Simulation summary

Formula  Space group  Functional  Bulk modulus K [GPa]  expt.
ZnK2SiTe4  I-42m, tetragonal  r²SCAN+rVV10  24  -
YLaO2Se  P2_1/m, monoclinic  r²SCAN  83  -
ZnCa2AsP  Cmc2_1, orthorhombic  r²SCAN  56  -
MnBa2Si2O7  C2/c, monoclinic  r²SCAN+U  78  -
ZnCdMg14O16  Pmmm, orthorhombic  r²SCAN  166  -
defect chalcopyrite HgGa2S4  I-4  r²SCAN  44  bulk modulus = 48.1 GPa (defect chalcopyrite, powder, high-pressure experiment)
RhAl6Si2  P-62m  r²SCAN  107  -
AuPtPdZr  I-4m2, tetragonal  r²SCAN  195  -
PdMg2Si2  P4/mbm, tetragonal  r²SCAN  98  -
Ti3Mn2Al3  Immm  r²SCAN  98  -
TiSrBaO4  I4mm, tetragonal  r²SCAN  121  -
IrZn5  Cmmm  r²SCAN  133  -
PtRh9V2  P4/mmm, tetragonal  r²SCAN  276  -
Ru2Mn  C2/m, monoclinic  r²SCAN  209  -
PdRhCo  Cmcm, orthorhombic  r²SCAN  207  -
cubic MnTlCl3  -  r²SCAN+U+rVV10  42  -
Sc3AsTe3  P6_3/m, hexagonal  r²SCAN+rVV10  40  -
AlCu4La  Cmmm, orthorhombic  r²SCAN  104  -
RuNiYGe2  I-4m2, tetragonal  r²SCAN  140  -
Mo3Fe2AgO12  P-1, triclinic  r²SCAN+U  51  -
PdSiSe3  C2/m, monoclinic  r²SCAN+rVV10  26  -
Mn2YBC  Cm, monoclinic  r²SCAN  138  -
CuScSi  P-62m, hexagonal  r²SCAN  120  -
C18H10FeN6Ni  Pnnm, orthorhombic  r²SCAN+rVV10  27  -